Measurements on MgSiO3 (enstatite, Pbca) at ambient pressure find a band gap of 8.8 eV (300 K, normal-incidence specular reflectance).
Task: estimate the HSE06 result for magnesium metasilicate post-perovskite (space group Cmcm) (at 3 GPa).
Answer: theoretical minimum direct band gap 7.277 eV and median optical excitation energy 15.92 eV

Task: estimate the rVV10 result for C3H9ClSi (space group P2_1/m) (+3% biaxial strain in the (100) plane).
Answer: theoretical minimum direct band gap 5.542 eV

Task: estimate the r²SCAN+rVV10 result for SnSb4Se7 (space group P-3m1).
Answer: theoretical minimum direct band gap 0.157 eV

Q: What does HSEsol give for CuRbCs4O2Se (space group P4/mmm)?
A: The theoretical minimum direct band gap is 2.012 eV.

Task: estimate the PBE0 result for Mg5S3Se2 (space group Cm).
Answer: theoretical minimum direct band gap 4.640 eV

Task: estimate the r²SCAN+D3(BJ) result for C7H4F2Se (space group P2_1/m) (at 1 GPa) (remark: doubtful: the cell isn't fully relaxed).
Answer: theoretical minimum direct band gap 1.493 eV

In the lab, InS (β, orthorhombic) at ambient pressure shows a smallest direct gap of 2.58 eV.
Task: estimate the LAK result for indium monosulfide (space group I4/mmm) (at 1 GPa).
Answer: theoretical minimum direct band gap 1.905 eV

Q: What does HSE06 give for Cd5MgS2Te4 (space group P3m1)?
A: The theoretical minimum direct band gap is 1.071 eV and the hole effective mass mh* harmonically averaged over directions is 0.336 m₀.

Q: What does DD-r²SCANH+SOC give for CBr2OS (space group P2_1/c)?
A: The theoretical minimum direct band gap is 4.568 eV.

Task: estimate the vdW-DF3-opt2 result for Mo3Se4Te2 (space group P3m1) (at 2 GPa).
Answer: theoretical minimum direct band gap 0.866 eV

Q: What does WC give for Ti2HfPb3O9 (space group Pm)?
A: The theoretical minimum direct band gap is 2.234 eV.

Q: What does HSEsol give for AgAlPbS4 (space group C2)?
A: The theoretical minimum direct band gap is 1.012 eV.

Q: What does r²SCAN50 give for ZnCd2SSe2 (space group Cmc2_1) (+2.4% uniaxial strain along [100])?
A: The theoretical minimum direct band gap is 4.476 eV.

Task: estimate the HSE06 result for Al3BAs3Sb (space group Amm2) (-3% uniaxial strain along [001], other dimensions held).
Answer: theoretical minimum direct band gap 1.398 eV, E_strain 8.236 meV per atom and uniaxial stress (tension positive) -4.052 GPa

Q: What does r²SCAN give for ScHg2CuSe4 (space group Cm)?
A: The theoretical minimum direct band gap is 0.428 eV.

Task: estimate the GW (G0W0@r²SCAN) result for dicyanogen (space group Pbca).
Answer: theoretical minimum direct band gap 9.022 eV

Q: What does TASK give for In2ZnGeO6 (space group R3)?
A: The theoretical minimum direct band gap is 3.153 eV.

Task: estimate the optB88-vdW result for indium selenoiodide (space group P3m1) (on the lattice of InSeBr).
Answer: theoretical minimum direct band gap 1.315 eV

Measurements on unstrained SiC (cubic, F-43m) find a smallest direct gap of 6.0 eV (300 K).
Q: What does LDA give for 4H-silicon carbide (space group P6_3mc) (+3.6% shear strain between [1-100] and [0001])?
A: The theoretical minimum direct band gap is 3.232 eV.

In experiments on unstrained Nb2O5 (orthorhombic, Pbam), the band gap is 3.5 eV.
Task: estimate the vdW-DF2 result for R-niobium(V) oxide (+2% biaxial strain in the (010) plane).
Answer: theoretical minimum direct band gap 2.819 eV

Task: estimate the HSE12s result for lead(II,IV) oxide (space group P2_1/c).
Answer: theoretical minimum direct band gap 2.964 eV

In experiments on C28H18N2O2 (P21/c), the optical gap is 1.7 eV (film, UV-vis absorption edge).
Q: What does r²SCAN+D3(BJ) give for C28H18N2O2 (space group P2_1/c) (at 1.5 GPa)?
A: The theoretical minimum direct band gap is 0.409 eV.

Q: What does HSE06 give for FePTe (space group P2_1/c)?
A: The theoretical minimum direct band gap is 1.919 eV.

Q: What does r²SCAN give for Lu2C2N4O (space group C2/c) (-1.5% biaxial strain in the (001) plane)?
A: The theoretical minimum direct band gap is 4.189 eV.